Computed values

| Crystal | Symmetry | Case | Functional | Remark | Result | experiment |
|---|---|---|---|---|---|---|
| hexagonal Hf₂ZrRuN₄ | P6̄m2, #187 | - | DFT-HSE06 | - | electronic DOS in a window of about ±0.2 eV centered on the Fermi energy 0.340 states/eV per atom | - |
| 1T-tantalum diselenide | - | +1.6% uniaxial deformation along [112̄0] | BEEF-vdW | - | electronic DOS in a window of about ±0.2 eV centered on the Fermi energy 0.581 states/eV per atom; average Fermi velocity 4.627 10⁵ m/s; strain energy 2.126 meV/atom; applied uniaxial stress (σ > 0 for tension) 1.714 GPa | - |
| cubic Y₃AlN | Pm3̄m, #221 | -0.8% (111) biaxial strain | DFT-HSE06 | - | electronic DOS in a window of about ±0.2 eV centered on the Fermi energy 0.346 states/eV per atom; strain energy 1.862 meV/atom; mean in-plane stress (negative in compression) -1.760 GPa | - |
| tetragonal SrCaLa₄In₂N₂ | I4/mmm, #139 | +2.4% uniaxial deformation along [110] | DFT-PBEsol | doubtful: the average over energy may be far from the value at the Fermi level itself, and can even change the other way | electronic DOS in a window of about ±0.2 eV centered on the Fermi energy 0.544 states/eV per atom | - |
| tetragonal diiron boride | I4/mcm, #140 | under 8 GPa | DFT-r2SCAN | - | electronic DOS in a window of about ±0.2 eV centered on the Fermi energy 0.476 states/eV per atom; near-E_F spin polarization -46.06 %; highest spin magnetic moment among all atomic sites 2.440 Bohr magnetons | Fe2B (tetragonal CuAl2-type, I4/mcm) at ambient pressure: ordered moment = 1.9 μB (for Fe) |
| trigonal Ta₅V | P3̄m1, #164 | - | DFT-r2SCAN | doubtful | electronic DOS in a window of about ±0.2 eV centered on the Fermi energy 1.304 states/eV per atom | - |
| orthorhombic Sc₄CS₃ | Cmmm, #65 | - | DFT-r2SCAN | - | electronic DOS in a window of about ±0.2 eV centered on the Fermi energy 0.311 states/eV per atom | - |
| V3Fe | Pm-3n | -2.25% biaxial strain in the (001) plane | DFT-r2SCAN | - | electronic DOS in a window of about ±0.2 eV centered on the Fermi energy 0.752 states/eV per atom; strain energy 19.92 meV/atom; mean in-plane stress (negative in compression) -12.02 GPa | - |
| tetragonal Ru₂PtPd | P4/mmm, #123 | - | DFT (LDA) | - | electronic DOS in a window of about ±0.2 eV centered on the Fermi energy 1.461 states/eV per atom; average Fermi velocity 3.791 10⁵ m/s | - |
| Al4NAs3 | Amm2 | +3% biaxial strain in the (010) plane, other dimensions held | r²SCAN+rVV10 | doubtful: the average over energy may be far from the value at the Fermi level itself, and can even change the other way | electronic DOS in a window of about ±0.2 eV centered on the Fermi energy 0.084 states/eV per atom | - |
| orthorhombic YNiB₂ | Amm2, #38 | - | DFT (LDA) | - | electronic DOS in a window of about ±0.2 eV centered on the Fermi energy 0.692 states/eV per atom; average Fermi velocity 2.564 10⁵ m/s | - |
| hexagonal Hf₂GaN | P6₃/mmc, #194 | - | r²SCAN+D3(BJ)-ATM | - | electronic DOS in a window of about ±0.2 eV centered on the Fermi energy 0.276 states/eV per atom | - |
| hexagonal SrAuSn | P6₃/mmc, #194 | at the lattice parameters of BaAuSn | WC | doubtful: it relaxed to a cell whose proportions differ from the given one's by over 8% | electronic DOS in a window of about ±0.2 eV centered on the Fermi energy 0.894 states/eV per atom | - |
| hexagonal Sc₃Pd₂Zn₃Si | P6̄2m, #189 | - | DFT-PBEsol | doubtful | electronic DOS in a window of about ±0.2 eV centered on the Fermi energy 0.501 states/eV per atom | - |
| TiVS4 | P2/m | on the lattice of HfVS4 | rVV10 | - | electronic DOS in a window of about ±0.2 eV centered on the Fermi energy 0.581 states/eV per atom; near-E_F spin polarization 88.13 %; highest spin magnetic moment among all atomic sites 1.047 Bohr magnetons | - |
| monoclinic HgPbSn₂Te₄ | P2/m, #10 | - | DFT-r2SCAN | doubtful | electronic DOS in a window of about ±0.2 eV centered on the Fermi energy 0.304 states/eV per atom | - |